{"compound": "CaCuTeF", "space_group": "P4/nmm, #129", "system": "biaxially strained by -1.5% in the (001) plane", "method": "GW (G0W0@HSE06)", "calculated Eg (direct) [eV]": 2.967}
{"compound": "AlBiSe", "space_group": "P21/m", "method": "v2-sregTM", "calculated Eg (direct) [eV]": 0.811}
{"compound": "PZT 50/50 (Pb2ZrTiO6)", "space_group": "Cm, #8", "system": "-4.5% equibiaxial strain in (010), other strain components zero", "method": "HISS", "calculated Eg (direct) [eV]": 3.855, "strain energy per atom [meV per atom]": 59.65, "mean in-plane stress σ∥ (positive = tensile) [GPa]": -17.54}
{"compound": "LaAgOSe", "space_group": "P4/nmm", "system": "-2% uniaxial strain along [001]", "method": "DD-RSH-CAM+SOC", "calculated Eg (direct) [eV]": 2.471}
{"compound": "Hf2PtSe3STe2", "space_group": "Cm", "system": "+2% biaxial strain in the (001) plane", "method": "M05", "calculated Eg (direct) [eV]": 1.938}
{"compound": "stannite silver zinc tin sulfide", "system": "biaxially strained by +1% in the (001) plane", "method": "GW (G0W0@r²SCAN)", "calculated Eg (direct) [eV]": 1.310}
{"compound": "Sr2AuBiO6", "space_group": "C2/m, #12", "method": "PBEsol", "calculated Eg (direct) [eV]": 1.582}
{"compound": "rock-salt YN", "space_group": "Fm-3m", "system": "+1.5% uniaxial strain along [001]", "method": "QSGW", "calculated Eg (direct) [eV]": 1.857, "measured": "unstrained YN (Fm-3m): smallest direct gap 1.45 eV (powder, optical absorption edge)"}
{"compound": "Ba2BiNbO6", "space_group": "R-3, #148", "system": "biaxially strained by -1% in the (0001) plane", "method": "r²SCAN", "calculated Eg (direct) [eV]": 2.438, "measured": "Ba2BiNbO6 (double perovskite, R-3): smallest direct gap 3.24 eV (film, UV-vis transmission and reflection)"}
{"compound": "CsLi2F3", "space_group": "Immm, #71", "method": "r²SCAN", "calculated Eg (direct) [eV]": 8.415}
{"compound": "In5P4Sb", "space_group": "Imm2, #44", "system": "biaxially strained by -2.4% in the (100) plane", "method": "HISS+SOC", "calculated Eg (direct) [eV]": 1.338, "strain energy per atom [meV per atom]": 13.79, "mean in-plane stress σ∥ (positive = tensile) [GPa]": -3.480}
{"compound": "magnesium aluminate (MgAl2O4)", "space_group": "Cmcm, #63", "system": "uniaxially strained by +2.25% along [100], zero transverse strain", "method": "r²SCAN+D3(BJ)-ATM", "calculated Eg (direct) [eV]": 6.015}
{"compound": "Ruddlesden-Popper barium orthostannate", "system": "+0.5% [001] uniaxial strain", "method": "DD-RSH-CAM", "calculated Eg (direct) [eV]": 5.918}
{"compound": "stannite copper zinc germanium sulfide", "space_group": "I-42m, #121", "method": "LDA", "calculated Eg (direct) [eV]": 0.391, "measured": "band gap 2.25 eV (stannite, 300 K, direct)"}
{"compound": "CsC2O2", "space_group": "C2/m, #12", "method": "HSE06", "calculated Eg (direct) [eV]": 4.292}
{"compound": "Mg3MoAs4", "space_group": "Pmn2_1, #31", "method": "TASK", "calculated Eg (direct) [eV]": 1.217}